Ga4PN3 (space group P-43m) was studied in MACE-MPA-0 (machine-learned potential), where its volume equals 13.8 Å³/atom.
Within DFT (PBE), NiFe (space group R-3m) is found to have a volume of 11.3 Å³/atom. As measured, NiFe (P4/mmm) has a volume of 11.49 Å³/atom (diffraction).
Within DFT (PBEsol), SnTe2 (tin ditelluride) (space group Fd-3m) is found to have a volume of 30.3 Å³/atom.
Within GFN1-xTB (tight binding), ordered AlP0.5As0.5 (space group P3m1) is found to have a volume of 21.5 Å³/atom.
ordered Sn0.5Ge0.5O2 (space group Pmn2_1) (under biaxial strain of +1% in the (010) plane) was studied in DFT (PBE), where its volume equals 11.2 Å³/atom.
β-Si3N4 (space group P63/m) was studied in r2SCAN meta-GGA, where its volume equals 10.4 Å³/atom. In experiments on it, the volume is 10.40 Å³/atom (295 K, diffraction).
CaCu5-type NdPt5 (uniaxial [0001] strain of -1%) was studied in DFT (PBE), where its volume equals 18.7 Å³/atom. In experiments on unstrained NdPt5 (P6/mmm), the volume is 18.12 Å³/atom (diffraction).
MoO2Se (space group P4/mmm) (at 10 GPa) was studied in DFT (PBE), where its volume equals 17.1 Å³/atom.
Within PET-OMAD-S+D3(BJ) (machine-learned potential), BaZnAsF (space group P4/nmm) (-0.8% uniaxial strain along [100]) is found to have a volume of 19.9 Å³/atom.
Within DFT (PBEsol), CoCu2 (space group I4/mmm) is found to have a volume of 11.0 Å³/atom.
Ga4As3Bi (space group Pmm2) (under an applied pressure of 8 GPa) was studied in GFN1-xTB (tight binding), where its volume equals 24.0 Å³/atom.
CrB-type calcium monosilicide (space group Cmcm) was studied in DFT (PBE), where its volume equals 23.7 Å³/atom. As measured, it has a volume of 24.22 Å³/atom (diffraction).
Within PBE+D3(BJ), SnGeSi (space group P3m1) is found to have a volume of 26.0 Å³/atom.
Within PET-OMat-S (machine-learned potential), SnSiP2 (space group P3m1) is found to have a volume of 28.1 Å³/atom.
ordered Sn0.25Ge0.75Se0.625Te0.375 (space group Pm) was studied in rVV10, where its volume equals 27.8 Å³/atom.
vacancy-ordered double perovskite cesium hexachlorotungstate(IV) was studied in DFT (PBEsol), where its volume equals 28.4 Å³/atom. In the lab, it shows a volume of 29.87 Å³/atom (293 K, diffraction).
Within LDA+U, AgSe2NbO7 (space group Cmcm) is found to have a volume of 12.9 Å³/atom. As measured, it has a volume of 14.10 Å³/atom (293 K, diffraction).
hexagonal close-packed elemental magnesium was studied in r2SCAN meta-GGA, where its volume equals 22.4 Å³/atom. Experiment gives it a volume of 23.79 Å³/atom (diffraction).
Hf2Ti2CN3 (space group Cm) (under biaxial strain of -0.8% in the (001) plane) was studied in r2SCAN meta-GGA, where its volume equals 10.7 Å³/atom.
TlBiMo2O6 (space group Pmm2) (-1.5% biaxial strain in the (100) plane) was studied in rev-vdW-DF2, where its volume equals 12.9 Å³/atom.
Within SevenNet-l3i5 (machine-learned potential), Sb2B3N5 (space group R3m) (uniaxial [0001] strain of -2%) is found to have a volume of 10.1 Å³/atom.
Within PET-OMat-S (machine-learned potential), PdNiSi2 (space group Pmn2_1) (uniaxial [001] strain of +3%) is found to have a volume of 13.7 Å³/atom.
Within DFT (PBE), YSc6AlN8 (space group C2/m) (uniaxial [001] strain of +0.8%) is found to have a volume of 11.7 Å³/atom.
Within PET-OMat-S (machine-learned potential), Ag3In4 (space group I4/mmm) (+1.5% biaxial strain in the (001) plane) is found to have a volume of 22.3 Å³/atom.
Within r2SCAN meta-GGA, α-elemental bismuth is found to have a volume of 36.7 Å³/atom. In experiments on it, the volume is 35.38 Å³/atom (diffraction).
Pt3Li3ZnSn (space group Pmm2) was studied in DFT-LDA, where its volume equals 14.4 Å³/atom.
hexagonal indium mononitride (uniaxial [0001] strain of +3%) was studied in r2SCAN meta-GGA, where its volume equals 15.9 Å³/atom. When unstrained InN (P63mc) is measured, the volume is 15.39 Å³/atom (diffraction).
rock-salt potassium fluoride was studied in MACE-MPA-0+D3(BJ) (machine-learned potential), where its volume equals 19.1 Å³/atom. In the lab, it shows a volume of 19.11 Å³/atom (diffraction).
Within DFT (PBEsol), AgInCuSn (space group Pm) (at 4.5 GPa) is found to have a volume of 18.5 Å³/atom.
Within DFT-LDA, AgCuAl2 (space group P4mm) is found to have a volume of 14.5 Å³/atom.
Within DFT (PBEsol), Cu12As4S13 (space group I-43m) (-1% biaxial strain in the (001) plane) is found to have a volume of 17.4 Å³/atom. In experiments on unstrained Cu12As4S13 (I-43m), the volume is 18.24 Å³/atom (diffraction).
Within DFT (PBEsol), SrBiO2I (space group Cmcm) is found to have a volume of 22.5 Å³/atom. Experiment gives it a volume of 22.80 Å³/atom (diffraction).